Computed values

Compound  Space group  System  Method  Calculated band gap Eg [eV]  expt.
In1 P1 S4  I-4  -  vdW-DF-cx  2.24  band gap = 3.44 eV
merenskyite (PdTe2)  -  on the r2SCAN+rVV10 structure  HISS  0.00  band gap = 0 eV (a metal, no gap)
YCd4O(BO3)3  Cm  -  r2SCAN0  4.92  -
orthorhombic BaH2  -  -  LAK  3.54  -
Mn1 P1 Se3  R-3  on the r2SCAN+rVV10 structure  G0W0 from r2SCAN+U  2.91  band gap = 2.5 eV
Tl2Te  C2/c  -  HSE06+D3  0.45  -
La2O2Te  I4/mmm  on the r2SCAN structure  QSGW  3.56  -
As1 Cu1 Pb1 S3  Pmn2_1  -  GGA-PBE  0.80  band gap = 1.31 eV (orthorhombic)
O21 Pb4 Se6 V2  Fdd2  -  HSEsol  3.67  -
SrMg3SiN4  I41/a  -  HSE06+D3  4.06  band gap = 3.9 eV (approximate)
La1 O4 P1  P2_1/c  -  HSE  7.49  band gap = 8.7 eV
Pb7Bi4Se13 (lead bismuth selenide)  C2/m  on the r2SCAN+rVV10 structure  G0W0 from r2SCAN  0.98  band gap = 0.29 eV (monoclinic)
N2 O6 Sr1  Pa-3  -  LAK  4.46  -
B3 Cd4 Lu1 O10  Cm  on the r2SCAN structure  G0W0 from r2SCAN  4.27  -
orthorhombic Sb2Se3  Pnma  on the r2SCAN+rVV10 structure  evGW0  1.49  band gap = 1.2 eV (300 K)
FeSO4  Pnma  -  r2SCANh  2.83  -
O12 Rb2 Se4 Zn3  P2_1/c  -  r2SCAN+D3  4.59  -
alpha-InCl  P2_13  on the r2SCAN structure  an optimally tuned hybrid with r2SCAN's spin-orbit coupling  3.35  -
orthorhombic SiP  -  on the r2SCAN+rVV10 structure  LC-ωPBE  6.27  band gap = 1.71 eV
pyrite-type RuSe2  -  on the r2SCAN structure  HISS  1.74  optical gap = 1.0 eV (pyrite, polycrystal)
EuMg2Sb2 (europium magnesium antimonide)  P-3m1  -  revPBE  0.00  -
1T-TiTe2  -  -  r2SCAN, corrected for spin-orbit coupling  0.00  band gap = 0 eV (metallic, no gap)
CsBa2SnS4Cl  P21/c  -  GGA-PBE  2.53  CsBa2SnS4Cl (α, monoclinic): band gap = 2.6 eV
GdFeO3-type BaZrS3  -  -  HSE  1.79  band gap = 1.88 eV (powder, diffuse reflectance)